| compound | space group | system | experimental value | functional | remark | result |
|---|---|---|---|---|---|---|
| Tb3Ni4Si4 | Immm | - | - | r2SCAN meta-GGA | 4f moments left out | magnetization M 0.00 μB/atom |
| RbGdCdTe3 | Cmcm | temperature: 300 | - | DFT (PBEsol) | - | proportion of heat-carrying phonon scattering caused by 4-phonon interactions at 300 K (Peierls-Boltzmann equation, DFT-PBEsol) 19.6 %; Λ50 (PBEsol phonon BTE, 300 K) 9.4 nm |
| MgCd2O3 | Cmc21 | - | - | AMSET (r²SCAN's bands fitted to HSE06's, with spin-orbit coupling) | - | AMSET-calculated hole mobility μh at 300 K 4.03 cm²/Vs; (S²σ)_max for hole doping (AMSET, T = 300 K) 14.2 μW/(cm K²); S (AMSET, p = 10¹⁹ cm⁻³, T = 300 K) 439 μV/K; p-type zT_max at 300 K for an assumed κ_lat 0.30; hole drift mobility along the second-best axis at T = 300 K from AMSET 5 cm²/Vs; hole POP scattering rate at 300 K (undoped crystal) 92.9 per ps |
| Pb15TiO17 | Pmm2 | - | - | r²SCAN+rVV10 | - | bulk modulus K 39 GPa |
| LiCuO | I4/mmm | - | - | r2SCAN meta-GGA | - | magnetization M 0.00 μB/atom |
| PbY2Si2Se8 (010) surface | Cc | - | - | r²SCAN+rVV10 | - | E_surf 0.37 J m-2 |
| CuAl2AsSe2 | I-4m2 | - | - | DD-RSH-CAM with spin-orbit coupling | - | calculated bandgap difference (lowest direct − fundamental, DD-RSH-CAM) 0.00 eV |
| Ti2Nb5Mo4 | C2/m | - | - | r2SCAN meta-GGA | - | atomic volume 16.8 Å3/atom |
| Cd3Te2S | P3m1 | - | - | Boltzmann equation in r²SCAN | - | average κL at 300 K (BTE, r2SCAN) 3.61 W/m·K; r2SCAN BTE phonon thermal conductivity κph in the direction of poorest heat conduction at 300 K 3.52 W/m·K; ratio of maximum to minimum directional lattice thermal conductivity at 300 K from the Boltzmann transport equation with the r2SCAN functional 1.04; mean phonon Γ/ω at 300 K (r2SCAN BTE) 2.97 %; ratio of coherence conductivity κc to total lattice thermal conductivity κL at 300 K (BTE with the r2SCAN functional) 2.29 % |
| Ho2Hg3Pb3 | Pmmm | - | - | r2SCAN meta-GGA | - | plasma energy ħω_p (r2SCAN) 5.78 eV; electrical resistivity of a square nanowire 8 nm wide at 300 K (r2SCAN) 43.5 micro-ohm cm; phonon-limited resistivity at 77 K from the Ziman formula (r2SCAN) 6.99 micro-ohm cm; electron momentum relaxation time at 300 K (Drude model) 4.94 fs; temperature coefficient of resistivity (TCR) due to electron-phonon scattering at 300 K, calculated with r2SCAN 0.337 % per K; resistivity anisotropy ρ_max/ρ_min (r2SCAN) 1.09 |
| ordered Mg0.2Hg0.8S | I-4 | - | - | r²SCAN+rVV10 | - | ρ_calc 6.58 g/cm³; signed distance to the hull of all other phases (positive above) 51 meV per atom; cohesive energy of the solid 2.50 eV atom⁻¹ |
| LiNi3AlO5 | C2/m | temperature: 300 | - | Boltzmann equation in the hybrid HSE06 | - | mean ratio of phonon linewidth to phonon frequency at 300 K from the Boltzmann equation with HSE06 force constants 2.10 %; fractional contribution of the wave-like channel to κph at T = 300 K (BTE, HSE06 force constants) 8.00 % |
| bunsenite (NiO) | - | - | NiO (R-3m): band gap 4.0 eV (powder, O K-edge x-ray emission and absorption) | r2SCAN meta-GGA | - | calculated smallest direct band-gap energy Eg,dir 2.59 eV |
| AlSiS | R-3m | - | - | Boltzmann equation in r²SCAN+rVV10 | - | ratio of coherence conductivity κc to total lattice thermal conductivity κL at 300 K (BTE with the r2SCAN functional) 0.30 %; mean phonon Γ/ω at 300 K (r2SCAN BTE) 0.52 % |
| Ba5Nb4O15 | P-3m1 | temperature: 300 | - | HSE06 hybrid DFT | - | HSE06 lattice thermal conductivity κ_lat in the c direction at 300 K from the phonon Boltzmann equation 1.58 W/m·K |
| Fe5Co2 | R-3m | - | - | OFR2 | - | magnetization M 2.34 μB/atom |